First-principles data

With DFT-r2SCAN, we obtain for CuAg4 (Immm) a N(E) within ~0.2 eV of EF of 0.246 states/eV per atom, an arithmetic mean of the Voigt and Reuss shear moduli of 24.53 GPa, an E_Hill of 68.54 GPa, an isotropic Poisson ratio (VRH) of 0.397, a polycrystalline P-wave velocity of 3.758 km/s and a S-wave velocity of the polycrystalline material of 1.554 km/s.
With r2SCAN+D4, we obtain for C4H8N10O8 (P-1) (remark: doubtful) an electron effective mass of 4.42 m_e.
When C13H12N2O2 (P-1) is measured, the volume is 10.06 Å³/atom (298 K, diffraction). With rVV10, we obtain for C₁₃H₁₂N₂O₂ (P-1) an atomic volume of 9.1 Å3/atom.
Calculations on TiCo2IrSi5 (P3m1) with rSCAN yield a N(E) within ~0.2 eV of EF of 0.489 states/eV per atom.